{"compound": "Ga₃AlAs₄", "space_group": "P4̄m2", "method": "GW (G0W0@PBE)", "calculated smallest valence-to-conduction band gap at the same k-point [eV]": 1.460, "expt.": "Ga0.75Al0.25As (alloy, F-43m): band gap = 1.81 eV (film, 300 K, direct, reflectivity)"}
{"compound": "tetragonal YOF", "method": "GW (G0W0@PBE)", "calculated smallest valence-to-conduction band gap at the same k-point [eV]": 7.070, "expt.": "YOF (R-3m): band gap = 7.2 eV (powder)"}
{"compound": "GaAlN₂", "space_group": "P3m1", "system": "-1.5% biaxial strain in the (0001) plane", "method": "PBE+D3(BJ)", "calculated smallest valence-to-conduction band gap at the same k-point [eV]": 2.496}
{"compound": "CdI2-type MgI2", "space_group": "P-3m1", "method": "HSE03", "calculated smallest valence-to-conduction band gap at the same k-point [eV]": 4.500}
{"compound": "AlN", "space_group": "F-43m", "method": "HSE06", "calculated smallest valence-to-conduction band gap at the same k-point [eV]": 5.543, "expt.": "AlN (F-43m): smallest direct gap = 5.93 eV (film, spectroscopic ellipsometry)"}
{"compound": "InGa₃Al₂N₆", "space_group": "P3m1", "system": "+2.25% biaxial strain in the (0001) plane", "method": "PBE0@PBE", "calculated smallest valence-to-conduction band gap at the same k-point [eV]": 2.859}
{"compound": "Ga₂AlAs₂Sb", "space_group": "Imm2", "method": "HSE06@PBE", "calculated smallest valence-to-conduction band gap at the same k-point [eV]": 1.102}
{"compound": "PbGeTi₂O₆", "space_group": "P4/mmm", "system": "on the lattice of PbSnTi2O6", "method": "PBEsol", "calculated smallest valence-to-conduction band gap at the same k-point [eV]": 1.843}
{"compound": "cubic perovskite RbPbCl₃", "space_group": "Pm3̄m", "system": "at 2 GPa", "method": "HSE06@PBE", "calculated smallest valence-to-conduction band gap at the same k-point [eV]": 2.239}
{"compound": "stishovite (SiO₂)", "method": "PBE+D3(BJ)", "calculated smallest valence-to-conduction band gap at the same k-point [eV]": 5.128, "expt.": "optical gap = 8.75 eV (single crystal, 290 K, optical absorption threshold)"}
{"compound": "GaAl₂PAs₂", "space_group": "P3m1", "system": "-0.75% uniaxial strain along [0001]", "method": "HSE06@PBE", "calculated smallest valence-to-conduction band gap at the same k-point [eV]": 2.060}
{"compound": "Li₂TaNbO₆", "space_group": "R3", "system": "at 4.5 GPa", "method": "r2SCAN", "calculated smallest valence-to-conduction band gap at the same k-point [eV]": 4.110}
{"compound": "GeNb2O6", "space_group": "R3", "method": "HSE06@PBE", "calculated smallest valence-to-conduction band gap at the same k-point [eV]": 3.603}
{"compound": "thortveitite-type Cd₂As₂O₇", "method": "HSE06@PBE", "calculated smallest valence-to-conduction band gap at the same k-point [eV]": 3.627}
{"compound": "TlCaBr₃", "space_group": "Pm3̄m", "system": "on the lattice of CsCaBr3", "method": "LDA", "calculated smallest valence-to-conduction band gap at the same k-point [eV]": 3.397}
{"compound": "Li₃NbO₈", "space_group": "I4̄2m", "method": "PBE0@PBE", "calculated smallest valence-to-conduction band gap at the same k-point [eV]": 5.505}
{"compound": "Ba3ZrSn2O9", "space_group": "P4/mmm", "system": "+1% uniaxial strain along [001], other dimensions held", "method": "HSE06@PBE", "calculated smallest valence-to-conduction band gap at the same k-point [eV]": 3.309}
{"compound": "SnSi7C8", "space_group": "P3m1", "system": "+4.5% shear strain between [11-20] and [0001]", "method": "HSE06@PBE", "calculated smallest valence-to-conduction band gap at the same k-point [eV]": 3.382}
{"compound": "Zn₂SnGeO₆", "space_group": "R3", "system": "+0.75% biaxial strain in the (0001) plane", "method": "PBE", "calculated smallest valence-to-conduction band gap at the same k-point [eV]": 1.616}
{"compound": "Pb₃ZrTi₂O₉", "space_group": "P4/mmm", "method": "PBEsol0", "calculated smallest valence-to-conduction band gap at the same k-point [eV]": 3.722}
{"compound": "Pb₂TiSnO₆", "space_group": "Pmm2", "system": "+1.5% biaxial strain in the (010) plane", "method": "PBE", "calculated smallest valence-to-conduction band gap at the same k-point [eV]": 1.775}
{"compound": "HfZrO4", "space_group": "I41/a", "system": "+4.5% biaxial strain in the (001) plane", "method": "PBE", "calculated smallest valence-to-conduction band gap at the same k-point [eV]": 3.801}
{"compound": "HfGeO₄", "space_group": "P4̄m2", "method": "RPBE", "calculated smallest valence-to-conduction band gap at the same k-point [eV]": 1.006}
{"compound": "monoclinic Ba₂BiTaO₆", "method": "GW (G0W0@PBE)", "calculated smallest valence-to-conduction band gap at the same k-point [eV]": 3.506, "expt.": "Ba2BiTaO6 (R-3): band gap = 3.2 eV (film, 40 nm, optical absorption)"}